Calculated properties

| crystal | space group | case | theory | remark | result | experiment |
|---|---|---|---|---|---|---|
| Hg5SeTe4 | I-4 | - | DFT (r2SCAN) | - | formation energy from the elements -0.2 eV atom⁻¹ | - |
| tetragonal Ba-Pt-Ag-Sn compound Ba2Pt3AgSn4 | P-4m2, no. 115 | neutral tin vacancy (site 3 of 3), 30 atoms/cell | HISS | - | near-Fermi-level density of states (DOS, window half-width ≈ 0.4 eV) 0.386 states/eV per atom | - |
| HfCuGa | P-62m | - | OFR2 | - | near-Fermi-level density of states (DOS, window half-width ≈ 0.4 eV) 0.328 states/eV per atom | - |
| trigonal Ba-Mg-Zn-Al compound BaMgZn2Al2 | P-3m1, no. 164 | gallium atom occupying a zinc lattice site, 1/8 substitution | r2SCAN+SOC | - | near-Fermi-level density of states (DOS, window half-width ≈ 0.4 eV) 0.436 states/eV per atom | - |
| Ba3ZnNi2O6 | C2 | - | hybrid DFT (HSE06) | - | polycrystalline transverse sound velocity 2.489 km s⁻¹; elastic-constant Debye temperature T_D 325.1 K | - |
| zinc-blende BeSe | F-43m | - | DFT (r2SCAN) | - | lattice parameter a 5.162 Å | a = 5.14 Å (cF8) |
| stannite Cu2HgSiTe4 | I-42m | Pb substituting for Hg, 1 in 4 | AM05 | - | net spin magnetization integrated over the cell 0.003 μB; maximum spin magnetic moment on a single atom 0.000 μB | - |
| orthorhombic Cu2HgGeSe2Te2 | Fmm2, no. 42 | (110) surface, thickness t = 6.0 Å | DFT (PBEsol) | - | surface formation energy 0.5 J m⁻² | - |
| monoclinic LiCrGe2O6 | C2/c, no. 15 | - | r2SCAN+rVV10 | - | computed electronic band gap 2.6 eV | - |
| tetragonal Mg-Hf-Bi compound MgHfBi | I4/mmm, no. 139 | zirconium atom occupying a hafnium lattice site, 1/10 substitution | hybrid DFT (HSE06) | - | near-Fermi-level density of states (DOS, window half-width ≈ 0.4 eV) 0.363 states/eV per atom | - |
| monoclinic Sr2Bi2O4BrCl | Pm, no. 6 | - | MACE-MPA-0 (machine-learned potential) | - | Voigt–Reuss–Hill shear modulus 16.02 GPa; aggregate Young's modulus Y (VRH) 41.74 GPa; highest zone-center phonon frequency of the computed cell 551.2 cm^-1; polycrystalline Poisson's ratio ν (Hill average) 0.303; longitudinal wave velocity of the polycrystalline aggregate 3.200 km s⁻¹; polycrystalline transverse sound velocity 1.701 km s⁻¹ | - |
| cubic Si | Ia-3, no. 206 | substitutional rhodium dopant, 1/64 substitution | DFT (r2SCAN) | - | lattice parameter a 6.633 Å; avg. dopant–NN distance (4 neighbors) 2.340 Å; volume change per atom -0.648 % | - |
| tetragonal Rh-Ni-Cu compound RhNiCu4 | P4/mmm, no. 123 | (110) surface, thickness t = 3.6 Å | DFT (PBEsol) | - | surface formation energy 2.1 J m⁻² | - |
| tetragonal Cs2BrClF2 | I4mm, no. 107 | neutral chlorine antisite on the bromine site, 30-atom supercell, referenced to the pure elements | AM05 | doubtful: it includes the strain energy of another functional's geometry | ΔE_f 0.1 eV | - |
| Ir6Al2B (iridium aluminum boride) | - | (111) surface slab, thickness ≈ 9 Å, indices referred to the ordered cell, Ga substituted for the outermost Al | DFT (LDA) | - | near-Fermi-level density of states (DOS, window half-width ≈ 0.2 eV) 0.879 states/eV per atom | - |
| trigonal Na2TiF6 (sodium titanium fluoride) | P-31m, no. 162 | neutral titanium antisite on the sodium site, 27 atoms/cell | LDA+U | - | net spin magnetization integrated over the cell 3 μB; maximum spin magnetic moment on a single atom 0.927 μB | - |
| monoclinic Fe-Pt-Ni compound Fe3Pt4Ni2 | C2/m, no. 12 | (100) surface, thickness t = 7.8 Å | hybrid DFT (HSE06) | doubtful: the cells may be in different spin or electronic states, so their differences needn't come from the stated change | near-Fermi-level density of states (DOS, window half-width ≈ 0.2 eV) 0.276 states/eV per atom; spin polarization near E_F -7.07 % | - |
| monoclinic NbSe2 (niobium selenide) | Cm, no. 8 | - | HSE06+D3(BJ) | - | volume 20 A^3/atom | NbSe2 (P-6m2): volume 22.24 Å³/atom (diffraction) |
| monoclinic La-Ni compound La2Ni | C2/m, no. 12 | - | DFT (PBEsol) | - | near-Fermi-level density of states (DOS, window half-width ≈ 0.4 eV) 1.185 states/eV per atom | - |
| hexagonal Zr-Co-Pt-Al compound Zr3Co2PtAl3 | P-62m, no. 189 | ruthenium atom occupying a cobalt lattice site, 1/6 substitution | DFT (r2SCAN) | - | ΔE_sub -0.5 eV | - |
| hexagonal Sc2TeS | P6_3/mmc, no. 194 | (11-20) surface, thickness t = 7.6 Å | HISS | - | workfunction 3.3 eV | - |
| monoclinic Na2LaYS4 (sodium lanthanum yttrium sulfide) | P2/m, no. 10 | - | DFT (PBEsol) | - | lattice parameter a 6.972 Å; b 4.058 Å; c lattice constant 7.037 Å; density 3.561 g/cm3; average nearest-neighbour interatomic distance 2.800 Å; conventional unit-cell parameter β 109.6 degrees | - |
| Sr2Ni3RuGe4 | C222 | - | DFT (PBEsol) | doubtful: it relaxed to a cell whose proportions differ from the given one's by over 8% | near-Fermi-level density of states (DOS, window half-width ≈ 0.4 eV) 0.552 states/eV per atom; Voigt–Reuss–Hill shear modulus 49.41 GPa; aggregate Young's modulus Y (VRH) 124.0 GPa; highest zone-center phonon frequency of the computed cell 274.1 cm^-1; formation energy referenced to the I4/mmm phases of SrRu2Ge2 and SrNi2Ge2 -4.441 meV per atom; polycrystalline Poisson's ratio ν (Hill average) 0.255 | - |
| Au4Ag2Li2Cd | C2/m | - | optPBE-vdW | - | near-Fermi-level density of states (DOS, window half-width ≈ 0.4 eV) 0.264 states/eV per atom | - |
| UNI | P4/nmm | sheet, 2 layers | r2SCAN+D3(BJ) | doubtful | near-Fermi-level density of states (DOS, window half-width ≈ 0.2 eV) 0.563 states/eV per atom; spin polarization near E_F 100 % | - |
| Pt3AuZn4 | P4/mmm | Fe substituting for Pt (site 2 of 2), 1 in 12 | r2SCAN+rVV10 | doubtful: it includes the strain energy of another functional's geometry | ΔE_sub 1.6 eV | - |
| Pb3Sn2S3Se2 | I4mm | (110) surface, 11.8 Å film | optPBE-vdW | - | computed lowest direct band-gap energy E_dir 1.254 eV | - |
| Ga2Al3N5 | I4/mmm | Zn substituting for Al (site 1 of 2), 1 in 15 | DFT (r2SCAN) | - | lattice parameter a 2.918 Å; c lattice constant 20.63 Å; avg. dopant–NN distance (6 neighbors) 2.138 Å; volume change per atom 0.763 % | - |
| orthorhombic MoSi2 (molybdenum silicide) | Pnma, no. 62 | - | PBEsol+DMFT | - | maximum dynamically screened moment of a d shell in the paramagnetic state 0.071 μB; maximum short-time (τ = 0) d-shell moment 1.684 μB; quasiparticle mass enhancement 1.071 | - |
| cubic Pt-Zn-In compound PtZnIn | F-43m, no. 216 | (110) surface, thickness t = 8.7 Å | hybrid DFT (HSE06) | - | workfunction 4.3 eV | - |
| Zr2PdNiCu2Ga2 | P-4m2 | Zn substituting for Ga, 1 in 8 | hybrid DFT (HSE06) | - | near-Fermi-level density of states (DOS, window half-width ≈ 0.4 eV) 0.337 states/eV per atom | - |
| TiRh5As | P4/mmm | neutral Rh-on-Ti antisite, 28-atom cell, from the pure elements | PET-OMAD-S (machine-learned potential) | - | ΔE_f 3.0 eV | - |